{"formula": "Sc2ZrIn", "sg": "I-4m2", "xc": "MACE-MPA-0 (machine-learned potential)", "arithmetic mean of the Voigt and Reuss shear moduli [GPa]": 40.44, "E_Hill [GPa]": 101.7, "elastic tensor component C11 [GPa]": 100.1, "elastic tensor component C12 [GPa]": 61.82, "elastic tensor component C13 [GPa]": 50.03, "elastic tensor component C33 [GPa]": 106.9}
{"formula": "hexagonal In2SeS", "sg": "P63mc, no. 186", "case": "neutral vacant Se site (Va_Se) (site 1 of 2), 48-atom cell", "xc": "r2SCAN+D3(BJ)", "mean outward NN displacement Δr around the defect [Å]": -0.366, "maximum atomic displacement in the host lattice [Å]": 0.369}
{"formula": "monoclinic Sn7Si5", "sg": "Pm, no. 6", "case": "Mn replacing Si (Mn_Si) (site 4 of 5), 1 in 10", "xc": "r2SCAN0", "remark": "doubtful: the moment doesn't fit the electron count, so bands are partly filled on this k-mesh", "theoretical occupied-unoccupied gap [eV]": 0.000, "total spin magnetic moment of the cell [Bohr magnetons]": 3.75, "largest on-site spin moment [Bohr magnetons]": 4.330}
{"formula": "Ti4WCo3", "sg": "P4/mmm", "case": "(110) surface, 8.5 Å film", "xc": "BEEF-vdW", "electronic density of states near the Fermi level (within about 0.2 eV) [states/eV per atom]": 0.990}
{"formula": "tetragonal Rh3Si", "sg": "I4/mcm, no. 140", "case": "(101) facet, 8.6 Å film", "xc": "r2SCAN+SOC", "electronic density of states near the Fermi level (within about 0.2 eV) [states/eV per atom]": 0.876}
{"formula": "tetragonal Nb2ZrCaO8", "sg": "I-4m2, no. 119", "xc": "PBEsol", "formation energy [eV per atom]": -2.9}
{"formula": "tetragonal Bi2OS2", "sg": "P4/nmm, no. 129", "case": "Sb replacing Bi (Sb_Bi) (4-fold site), 5% Sb", "xc": "DD-RSH-CAM", "remark": "doubtful", "theoretical largest energy gap near the Fermi level [eV]": 1.249, "theoretical occupied-unoccupied gap [eV]": 1.249, "measured": "Bi2OS2 (P4/nmm): optical gap 0.99 eV (from a Tauc plot that assumes a direct transition, at an unstated temperature, by diffuse reflectance, on a powder)"}
{"formula": "CaTaNO2", "sg": "I4/mcm", "case": "W substituting for Ta, 1 in 8", "xc": "DD-r2SCANH", "remark": "doubtful: a missing or small moment may come from starting with too little spin, or none", "theoretical largest energy gap near the Fermi level [eV]": 1.692, "total spin magnetic moment of the cell [Bohr magnetons]": 0.000, "largest on-site spin moment [Bohr magnetons]": 0.000, "measured": "undoped CaTaNO2 (Pnma): optical gap 2.48 eV (powder, 298 K, approximate absorption onset, UV-Vis reflectance)"}